formula  space group  system  method  remark  result  lab value
SnSi4C2Ge3  Imm2  -  LDA  doubtful: it includes the strain energy of another functional's geometry  E$_{f}$ 0.28 eV/atom  -
Zn$_{6}$ZrO$_{8}$  Fm$\bar{3}$m  -  rigid-ion Morse (force field)  -  incompressibility 139 GPa  -
MgCd4Te5  R3m  +1.5% uniaxial strain along [1-100]  r2SCAN  -  volume per atom 35.1 Å^3/atom  -
Au$_{2}$ZnSiS$_{4}$  Pmn2$_{1}$  biaxially strained by -3.6% in the (001) plane  PBEsol  -  volume per atom 19.3 Å^3/atom  -
Pb5SSe3Te  I4mm  -  revTPSS  -  calculated electronic band gap 0.53 eV  -
ZrNiCuAl  P$\bar{3}$m1  -  PET-OMat-S (machine-learned potential)  -  incompressibility 133 GPa  -
ordered HgSe$_{0.75}$Te$_{0.25}$  P3m1  -  PET-MAD-S 1.6 (machine-learned potential)  -  incompressibility 44 GPa  -
ordered PtS$_{0.5}$Se$_{0.5}$  P$\bar{4}$m2  -  PET-OMAD-S (machine-learned potential)  -  lowest zone-center optical phonon frequency (negative if imaginary) 97.72 cm⁻¹  -
K$_{3}$TlF$_{4}$  Pm$\bar{3}$m  -  LDA  -  E$_{f}$ -2.62 eV/atom  -
Al$_{6}$P$_{2}$AsSb$_{3}$  P3m1  -  AM05  doubtful  conduction-band effective mass 0.38 m₀  -
Sc3Pd2Cu  P4/mmm  -  r2SCAN+rVV10  -  E$_{f}$ -0.71 eV/atom  -
Na$_{3}$La$_{3}$S$_{3}$Te$_{2}$Se  Cm  -  SevenNet-0 (machine-learned potential)  -  incompressibility 30 GPa  -
ordered Si$_{0.5}$Ge$_{0.5}$  P3m1  -  PET-MAD-S 1.6 (machine-learned potential)  without LO-TO splitting  maximum zone-center phonon frequency (no LO-TO splitting) 412 cm⁻¹  Si0.5Ge0.5 (diamond-type random alloy, Fd-3m): highest zone-centre phonon = 490 cm⁻¹ (film, 300 K, Raman scattering)
HgBe$_{3}$S$_{3}$Se  R3m  -  B3LYP  -  lowest zone-center optical phonon frequency (negative if imaginary) 41.34 cm⁻¹  -
Mn2CoSn  F-43m  +2% biaxial strain in the (111) plane, other dimensions held  optB88-vdW  doubtful: the run may have ended in a false, metastable or unconverged electronic or spin state  net magnetization 1.96 μB per atom  unstrained Mn2CoSn (F-43m): saturation moment per atom = 0.745 μB (polycrystal, 5 K, SQUID)
YFe$_{2}$S$_{3}$  P$\bar{3}$m1  -  r2SCAN  not the ground state  lowest zone-center optical phonon frequency (negative if imaginary) -337.6 cm⁻¹  -
K$_{3}$RbPd$_{2}$O$_{4}$  Cm  -  PBEsol  doubtful  conduction-band effective mass 2.67 m₀  -
titanium mononitride  Pm$\bar{3}$m  -  optPBE-vdW  -  density of states within about 0.2 eV of the Fermi energy 0.888 states/eV per atom  -
Mo$_{3}$S$_{5}$Te  P3m1  -  GFN1-xTB (tight binding)  doubtful: it relaxed to a cell whose proportions differ from the given one's by over 8%  elastic stiffness constant C$_{33}$ 110.0 GPa; elastic stiffness constant C$_{44}$ 18.34 GPa; ν$_{H}$ 0.269  -
TaAgAl  P4/nmm  -  optB86b-vdW  -  E$_{f}$ -0.06 eV/atom  -
CoPtSi$_{2}$  Pmn2$_{1}$  -  LAK  doubtful: it includes the strain energy of another functional's geometry  E$_{f}$ -0.41 eV/atom  -
PdPtS$_{2}$  Pmmm  -  r2SCAN  -  E$_{f}$ -0.51 eV/atom  -
Rb2ScGaBr6  R-3  -  vdW-DF3-opt1  doubtful  conduction-band effective mass 0.98 m₀  -
Ir2Cu3Al3  P-62m  -  r2SCAN  -  E$_{f}$ -0.47 eV/atom  -